D022 niobium trialuminide by HSE => lattice constant a 3.828 angstrom, cell length c 8.584 angstrom; vs experimental value: a = 3.844, c = 8.605 Å (D022)
monoclinic hexaindium heptasulfide (P21/m, No. 11) by GGA-PBE => E_f -0.52 eV atom⁻¹
NaCl-type ytterbium monotelluride by OFR2 (remark: without LO-TO splitting) => ω_max(Γ) 125 cm^-1; vs experimental value: zone-centre TO phonon = 98 cm⁻¹ (IR)
orthorhombic BaHgSe2 (Pmc21, No. 26) by optB88-vdW => lattice constant a 4.410 angstrom, length of lattice vector b 14.991 angstrom, cell length c 7.660 angstrom; vs experimental value: a = 4.358, b = 14.881, c = 7.59 Å (153 K, diffraction, on the paper's own axes)
orthorhombic lithium orthothiogermanate (Pnma, No. 62) by HSEsol => calculated smallest direct band-gap energy E_g,dir 3.60 eV; vs experimental value: band gap = 4.13 eV (orthorhombic)
fluorite terbium(IV) oxide (Fm-3m, No. 225), 4f in valence by HSEsol => spin moment per Tb atom 6.61 μB; vs experimental value: ordered moment = 6.25 μB (for Tb)
Cu3Au-type PtCu3 by r²SCAN+D3 => E_f -0.15 eV atom⁻¹; vs experimental value: formation enthalpy = -43.2 kJ/mol
Pb2NbO2(SeO3)2Cl (P21), on the r2SCAN structure by G₀W₀@HSE06 => calculated smallest direct band-gap energy E_g,dir 4.81 eV
orthorhombic osmium sesquisilicide (Pbcn, No. 60) by HSE06, corrected for spin-orbit coupling => E_f -0.54 eV atom⁻¹; vs experimental value: formation enthalpy = -49.5 kcal/mol (298 K)
reedmergnerite (NaSi3BO8) by GGA-PBEsol => E_f -2.71 eV atom⁻¹
CuV2S4 (Fd-3m) by vdW-DF2 => spin moment per Cu atom 0.09 μB, spin moment per V atom 1.44 μB
NbAu2 (P6/mmm) by PET-OMat (a learned potential that was trained on PBE), at its own relaxed structure and not DFT's => E_f -0.16 eV atom⁻¹